Calculated properties

Crystal	Symmetry	System	Theory	Remark	Volume [Å³ per atom]	observed
V8Zn	I4/mmm	-	PBEsol	-	13	-
W3NP	I4/mcm	-	MACE-MPA-0 (machine-learned potential)	-	13	-
In2GaAlSb2As2	Cm	uniaxially strained by +0.8% along [001]	PET-OMat-S+D3(BJ) (machine-learned potential)	-	29	-
AgCu2I4	P-42m	-	r2SCAN	-	32	-
AgInP2SeS5	P1	-	r²SCAN+D3(BJ)	-	22	-
cubic BaFeO3	-	-	r2SCAN	-	12	BaFeO3 (R3m): volume = 13.08 Å³/atom (293 K, diffraction)
Y4TiP5	I4/m	-	PBEsol	-	20	-
Al7P2As3Bi2	R3m	-	r2SCAN	-	24	-
K2In	P6/mmm	-	r2SCAN	-	40	-
Rb3KCu2P2	Pm	-	PBEsol	-	28	-
K3MoS4	I-43m	-	MACE-MPA-0 (machine-learned potential)	-	30	-
ZrTaV2GeSi	Pm	-	PET-OMat-S (machine-learned potential)	-	16	-
tetragonal indium(II) telluride	I4/mcm	uniaxially strained by +2.4% along [001]	PBEsol	-	31	unstrained InTe (Fm-3m): volume = 29.22 Å³/atom (diffraction)
UZnGa	P6_3/mmc	-	r2SCAN	doubtful	19	-
alpha-strontium monoaluminate	-	-1% (100) biaxial strain	r2SCAN	-	14	unstrained SrAl2O4 (P21): volume = 13.71 Å³/atom (diffraction)
Ta4CuAgGa2	Pm	-	r2SCAN	-	17	-
W2Ru3Ni	Cm	-1.2% (100) biaxial strain	PBEsol	-	14	-
Ru2AlB2	Cmmm	-	MACE-MPA-0 (machine-learned potential)	doubtful: it relaxed to a cell whose proportions differ from the given one's by over 8%	10	-
BeSnPSb	Cc	-	HSE06	-	23	-
La2PdNiSn2	P-6m2	-	r2SCAN	doubtful: it relaxed to a cell whose proportions differ from the given one's by over 8%	25	-
ScCr2AlO6	R3	-	HSEsol	-	10	-
Ag8Al2P	C2/m	-	r2SCAN	-	18	-
Ta6FeP2	P-62m	-	HSE06	-	16	-
Al3BN2P2	P3m1	-	LAK	-	13	-